According to r2SCAN, NaLaGe (sodium lanthanum germanide) in Pnma has a volume of 27.2 Å³ per atom.

According to r2SCAN, KB6 (potassium boride) in Pm-3m has a volume of 10.7 Å³ per atom.

When AgTe3 (R3m) is measured, the volume is 28.44 Å³/atom (diffraction). According to r2SCAN, AgTe3 (silver telluride) in Im-3m has a volume of 28.6 Å³ per atom.

At the PBEsol level, Ni3CdInS2 (nickel cadmium indium sulfide) in R-3m shows a volume of 15.6 Å³ per atom.

At the r2SCAN level, PbV2O6 (lead vanadium oxide) in C2/m shows a volume of 15.3 Å³ per atom.

At the r2SCAN+rVV10 level, Y4HgCl12 (yttrium mercury chloride) in C2/m shows a volume of 24.9 Å³ per atom.

At the r2SCAN+rVV10 level, CsPdPSe4 in I4/mcm shows a volume of 35.2 Å³ per atom.

As measured, CuGaSe2 (I-42d) has a volume of 21.76 Å³/atom (293 K, diffraction). At the r2SCAN level, chalcopyrite CuGaSe2 in I-42d shows a volume of 21.9 Å³ per atom.

At the HSE06 level, KAgS (potassium silver sulfide) in Cmcm shows a volume of 27.7 Å³ per atom.

According to r2SCAN, the Na-Li-Pd compound Na2LiPd3 in R-3m has a volume of 17.4 Å³ per atom.

At the r2SCAN level, the Li-Ca-Ir compound Li2CaIr2 in I4/mmm shows a volume of 17.6 Å³ per atom.

According to vdW-DF-cx, K4InBr5 (potassium indium bromide) in I4/m has a volume of 35.7 Å³ per atom.

At the r2SCAN+D4 level, IrTe6I3 in R-3c shows a volume of 35.0 Å³ per atom.

At the r2SCAN level, perovskite HoTiO3 shows a volume of 11.3 Å³ per atom.

According to r2SCAN, the Sm-Er-Tl compound Sm3Er3Tl2 in Im-3m has a volume of 28.7 Å³ per atom.

At the r2SCAN+rVV10 level, InSiHS in Pmn21 shows a volume of 21.7 Å³ per atom.